Q: What does a Pourbaix diagram (r2SCAN, with tabulated energies of ions and oxides) give for Th₂PdO₅ (C2/m, #12)?
A: The peak proportion of atoms other than oxygen and hydrogen passing into solution or the gas phase in the −0.7 to 0.7 V window at pH 1 is 67 %, the PBR based on oxygen-containing solid products at the largest decomposition driving force (pH 1, −0.7 to 0.7 V) is 0.0 and the maximum aqueous decomposition free energy ΔG_pbx between −0.7 and 0.7 V at pH 1 is 0.53 eV atom⁻¹.